First-principles data

According to TM, orthorhombic YWN3 in No. 40 (remark: doubtful: it includes the strain energy of another functional's geometry) has a formation enthalpy of -0.99 eV atom⁻¹.

At the r²SCAN level, Ba2SbSnP in P21/m shows a formation enthalpy of -0.99 eV atom⁻¹.

According to r²SCAN, tetragonal SrRuFeGe2 in No. 119 (remark: doubtful: it includes the strain energy of another functional's geometry) has a formation enthalpy of -0.39 eV atom⁻¹.

According to HSE06, trigonal Ti9In2GaN3 in No. 164 (remark: doubtful: it includes the strain energy of another functional's geometry) has a formation enthalpy of -0.94 eV atom⁻¹.

At the HSE06 level, orthorhombic ordered Al2Se2Te0.5S0.5 in No. 25 shows a formation enthalpy of -0.95 eV atom⁻¹.

At the GAM level, GaAl4PAs4 in Cm shows a formation enthalpy of 0.04 eV atom⁻¹.

According to HSE06, AgCuF6 in R-3 (remark: doubtful: it includes the strain energy of another functional's geometry) has a formation enthalpy of -1.18 eV atom⁻¹.

According to PBEsol, tetragonal Cs2MnF2Cl4 in No. 139 has a formation enthalpy of -1.92 eV atom⁻¹.

Measurements on KAuCl4 (P21/c) find a formation enthalpy of -609 kJ/mol (isoperibol solution calorimetry). At the PBEsol level, monoclinic KAuCl4 in No. 14 shows a formation enthalpy of -0.98 eV atom⁻¹.

According to PET-OMat-S (machine-learned potential), Sr2Si3 in Cmcm has a formation enthalpy of -0.39 eV atom⁻¹.

At the GAM level, tetragonal Sc2LiAl2 in No. 127 (remark: doubtful: it relaxed to a cell whose proportions differ from the given one's by over 8%) shows a formation enthalpy of -0.01 eV atom⁻¹.

According to HSE06, monoclinic PbSnSTe in No. 11 has a formation enthalpy of -0.39 eV atom⁻¹.